Computed values

Mn2Fe3Sb4 (space group C2/m) / DFT-r2SCAN / bulk elastic modulus 47 GPa
Ni4MnRe2As4TeO26 (space group P-1) / r2SCAN+U+rVV10 / atomic volume 11.0 Å^3/atom
MoTcGe2Si2 (space group P21/c) / DFT-r2SCAN / magnetic moment per atom 0.00 μ_B/atom
MgMo2Si2 (space group P4/mbm), slab: large / DFT-r2SCAN (remark: −2.00 eV on another face) / r2SCAN-calculated oxygen adsorption energy ΔE_O -1.77 eV
BaSrSc6Ti2Os6Sb2 (space group Pmm2) / DFT-r2SCAN / bulk elastic modulus 74 GPa
Ca2BiBr (space group I41/amd) / r2SCAN+rVV10 / bulk elastic modulus 30 GPa
LuNi (space group Pnma) / DFT-r2SCAN / G-modulus 31 GPa / elastic modulus 85 GPa
CsHf15AlSn4Bi4 (space group P-6m2) / a learned potential, on a structure that the potential relaxed and DFT didn't / MLIP-relaxed volume (no DFT relaxation) 25.13 Å^3/atom / ΔEf with both energy and relaxation from an ML potential instead of DFT -0.274 eV/atom / ML-potential decomposition energy (negative if stable, structure relaxed by the potential and not by DFT) 133 meV atom⁻¹
Hf3HgB4Bi (space group P3m1) / DFT-PBEsol / density 12.76 g/cm3 / decomposition energy (negative if stable) 67 meV atom⁻¹ / DOS(EF) 0.48 per eV per atom
Pt4Cu3Sb (space group R-3m) / DFT-r2SCAN / magnetic moment per atom 0.00 μ_B/atom
Ca4MgTe5 (space group R-3m) / DD-RSH-CAM with spin-orbit coupling / calculated DD-RSH-CAM minimum direct gap minus fundamental gap 0.79 eV
Tl2MgSiO4 (space group Pc) / DFT-r2SCAN / atomic volume 15.4 Å^3/atom
Ca2GdTaO6 (space group P21) / DFT-r2SCAN / density 6.49 g/cm3 / decomposition energy (negative if stable) -1 meV atom⁻¹ / cohesive energy (E_coh) 6.76 eV/atom
Zr7ReN8 (space group Fm-3m) / DFT-PBEsol / magnetic moment per atom 0.00 μ_B/atom
TiV9O25 (space group P-1) / r2SCAN+U / formation enthalpy -2.31 eV/atom
KBa7Fe3GeS16 (space group Pm) / r2SCAN+rVV10 / formation enthalpy -1.54 eV/atom
alpha-cobalt metavanadate (space group C2/m) / r2SCAN+U / magnetic moment per atom 0.00 μ_B/atom; vs expt.: saturation moment per atom 0.5 μB (powder, in a saturating field, 2 K, SQUID-VSM)
Zr4SnC3 (space group P63/mmc) / DFT-PBEsol / atomic volume 15.2 Å^3/atom
BaCa2Os4Si4 (space group I4mm) / DFT-r2SCAN / atomic volume 20.9 Å^3/atom
Li9N2Br3 (space group R-3c) / DFT-r2SCAN / density 2.33 g/cm3 / cohesive energy (E_coh) 2.84 eV/atom
(021) Cu2SiTe3 surface (space group Cmc21) / DFT-r2SCAN (remark: may be polar) / surface energy 0.34 J/m²
BiSc4IrSb4I30 (space group P1), Mg-on-Sc substitution (Mg_Sc) / r2SCAN+rVV10, against HSE06's band edges / acceptor level above the VBM 0.57 eV / trap depth of the deepest defect level, relative to the nearest band edge 0.57 eV / defect emission peak energy 1.90 eV / classical capture barrier height in the configuration coordinate diagram 3.41 eV
Mo20FeSi42 (space group P2), compare: mixture / RPBE against the same mixture relaxed again / RPBE energy relative to the mixture of competing phases 45 meV atom⁻¹
Li2AgSb (space group Cmcm) / r2SCAN+rVV10 / formation enthalpy -0.45 eV/atom
CoSc2SbI2 (space group R3m), no spin / r2SCAN+rVV10 / formation enthalpy -1.04 eV/atom
ScAl3C3 (space group P63/mmc) / DFT-r2SCAN / density 3.32 g/cm3 / cohesive energy (E_coh) 5.87 eV/atom
Ti5Tc4Co2 (space group Cmcm) / DFT-r2SCAN / formation enthalpy -0.47 eV/atom
LuYS3 (space group Pnma) / r2SCAN+rVV10 / atomic volume 22.4 Å^3/atom
Rb2ZnTe2 (space group P42/mcm) / r2SCAN+rVV10 / area-weighted mean surface energy from the Wulff construction 0.19 J/m² / equilibrium morphology flatness 1 / elongation of the equilibrium crystal habit 2.2 / formation energy at a particle size of 5 nm -0.938 eV/atom
LiAgAlBS4 (space group I-4), P-on-S substitution (P_S) / r2SCAN, against HSE06's band edges / depth of the donor charge transition level from the CBM 2.87 eV / acceptor level above the VBM 1.64 eV / trap depth of the deepest defect level, relative to the nearest band edge 1.64 eV / acceptor-related photoluminescence band maximum ħω_max 1.77 eV / classical capture barrier height in the configuration coordinate diagram 2.38 eV
Rb2GeS3 (space group C2/m) / DFT-HSE06 / calculated band gap 3.39 eV
LuYO3 (space group R-3) / HSE06+D3 / magnetic moment per atom 0.00 μ_B/atom